Calculations on CsCaH₃ (space group Pm-3m) (+2% biaxial strain in the (111) plane, other dimensions held) with r2SCAN+D4 (remark: without LO-TO splitting) yield a top zone-centre optical mode of 966 cm-1.
With PBE, we obtain for ordered In₀.₅Ga₀.₅Te (space group I222) (+1.6% biaxial strain in the (001) plane, other dimensions held) a strain energy of 2.590 meV/atom and an average of the two in-plane principal stresses (tension taken as positive) of 0.839 GPa.
Calculations on ordered In₀.₂₅Al₀.₇₅N (space group Pm) (+3% biaxial strain in the (001) plane) with PBE yield a CBM effective mass of 0.22 m₀.
Calculations on GaAl₂PAs₂ (space group P3m1) (at 4.5 GPa) with PBEsol yield a volume per atom of 20.9 Å³/atom.
With EAM (force field), we obtain for FeCoNi (space group I4mm) (-1% biaxial strain in the (100) plane) a volume per atom of 11.1 Å³/atom.
Calculations on Al₃CuS₃Te₂ (space group P-62m) with PET-OMAD-S (machine-learned potential) yield a c11 of -143.6 GPa, a c12 of 265.5 GPa, a c13 of 31.04 GPa, a c33 of 66.73 GPa and a c44 of 5.77 GPa.
With PBE0@PBE, we obtain for Al4PAs3 (space group Amm2) a calculated lowest direct band-gap energy E_dir of 2.690 eV.
With PBEsol+D3(BJ), we obtain for CdZn2S2Se (space group P3m1) a CBM effective mass of 0.13 m₀.
Calculations on PbZnSeTe (space group R3m) with LDA (VWN) yield a D(E) averaged from about 0.2 eV below to about 0.2 eV above E_F of 0.115 states/eV per atom.
Calculations on ordered AlP₀.₇₅As₀.₂₅ (space group P-4m2) (+0.75% biaxial strain in the (001) plane) with LDA+SOC yield a calculated VBM–CBM gap of 1.30 eV.
With PBE, we obtain for ordered Si₀.₅Ge₀.₂₅Sn₀.₂₅ (space group R3m) (-1% uniaxial strain along [0001]) an a-axis lattice constant of 4.122 angstrom, a unit-cell parameter c of 20.15 angstrom, a ρ_calc of 4.159 g/cm^3, a mean nearest-neighbour distance of 2.468 angstrom, a minimum first-shell coordination distance d_min of Ge of 2.404 angstrom and a maximum first-shell bond length around germanium of 2.589 angstrom.
Calculations on ordered In₀.₅Ga₀.₅As (space group P3m1) (+1.5% biaxial strain in the (11-20) plane) with HSE06 yield a calculated VBM–CBM gap of 0.18 eV. As measured, In0.5Ga0.5As (alloy) has a band gap of 0.8 eV (polycrystal, 100 K, direct, n = 5e16 to 2.5e18 cm-3, photoconductivity).
Calculations on PbCdSeTe (space group R3m) with PBEsol0 yield a calculated lowest direct band-gap energy E_dir of 1.804 eV.
Calculations on YInO₃ (space group R-3) (at 4.5 GPa) with PET-OMat-S (machine-learned potential) yield a volume per atom of 13.6 Å³/atom. In experiments on YInO3 (P63cm) at ambient pressure, the volume is 13.86 Å³/atom (diffraction).
Calculations on TiCu (space group Pmma) with PBE (remark: without LO-TO splitting) yield a top zone-centre optical mode of 264 cm-1.
Calculations on Pb₂SiGeO₈ (space group Pm) with PBE yield a formation energy per atom of -1.30 eV per atom.